Calculated properties

C$_{16}$H$_{4}$Cl$_{4}$N$_{4}$ (P$\bar{1}$) by PET-OMAD-S+D3(BJ) (machine-learned potential) → volume 12.3 A^3/atom; vs experiment: volume 12.89 Å³/atom (296 K, diffraction)
Ti$_{3}$HfC$_{3}$ (Cmcm) by SOGGA → volume 11.8 A^3/atom
h-ZrRuP (P-62m), +1% biaxial strain in the (11-20) plane by DFT (r2SCAN) → volume 15.4 A^3/atom
IrGa2O6 (Pnnm) by DFT (r2SCAN) → volume 10.8 A^3/atom
AuRhS2 (P63/mmc) by N12 → volume 18.5 A^3/atom
SbAlAs2 (P3m1) by MACE-MPA-0 (machine-learned potential) → volume 31.7 A^3/atom
CH4N2Te (P21/c) by HSE06+D3(BJ) → volume 14.3 A^3/atom
NbNi$_{5}$ (F$\bar{4}$3m), at 1.5 GPa by DFT-PBEsol → volume 11.4 A^3/atom
Sc3Ag3VSe8 (R-3m) by DFT (r2SCAN) → volume 22.7 A^3/atom
Hf4SnS3Se7 (P3m1), -1.6% uniaxial strain along [1-100] by PET-MAD-S 1.6+D3(BJ) (machine-learned potential) → volume 24.2 A^3/atom
Sb$_{3}$Te$_{4}$ (P6$_{3}$/m) by DFT (r2SCAN) → volume 35.4 A^3/atom
Ag4InSn2Sb (Pmm2) by DFT (r2SCAN) → volume 22.0 A^3/atom